compound & space group & case & theory & remark & result & lab value \\
\hline
C$_{14}$H$_{16}$Cl$_{2}$N$_{2}$O$_{6}$ & P-1, triclinic & - & r2SCAN+D3(BJ) & doubtful & average volume per atom 9.4 Å^3/atom & volume = 9.91 Å³/atom (180 K, diffraction) \\
MgHgZn$_{2}$TeSe$_{3}$ & Cm, monoclinic & -1.5% biaxial strain in the (001) plane & PET-OMat-S (machine-learned potential) & - & strain energy per atom 2.099 meV atom⁻¹; average in-plane stress (σ$_{xx}$ + σ$_{yy}$)/2 (tensile > 0) -0.825 GPa & - \\
CsIF$_{2}$ & R-3m, rhombohedral & - & PET-MAD-S 1.6 (machine-learned potential) & without LO-TO splitting & top zone-centre optical mode 476 cm-1 & - \\
PbSi$_{6}$CGe$_{6}$ & Cm, monoclinic & +0.5% biaxial strain in the (001) plane & PET-OMAD-S (machine-learned potential) & - & average volume per atom 20.3 Å^3/atom & - \\